| compound | space group | experiment | theory | volume per atom [Å3/atom] |
|---|---|---|---|---|
| zinc-blende TaC | - | TaC (Fm-3m): volume = 11.04 Å³/atom (diffraction) | DFT (LDA) | 14 |
| ferroelectric LiNbO3 | R3c | volume = 10.61 Å³/atom (293 K, diffraction) | MACE-MPA-0 (machine-learned potential) | 11 |
| orthorhombic Sc2Pb4NbBiO12 | Pmm2 | - | DFT-r2SCAN | 14 |
| Ru2NbVO8 | Immm | - | SevenNet-0 (machine-learned potential) | 11 |
| cubic RuTe2 | Pa-3 | volume = 21.75 Å³/atom (diffraction) | DFT-r2SCAN | 22 |
| monoclinic Ge4SOSeTe | Pm | - | rVV10 | 24 |
| Ga2AlInAs2Bi2 | Pm | - | PBE+D3 | 29 |
| monoclinic MnRhP4 | P2/m | - | MACE-MPA-0 (machine-learned potential) | 14 |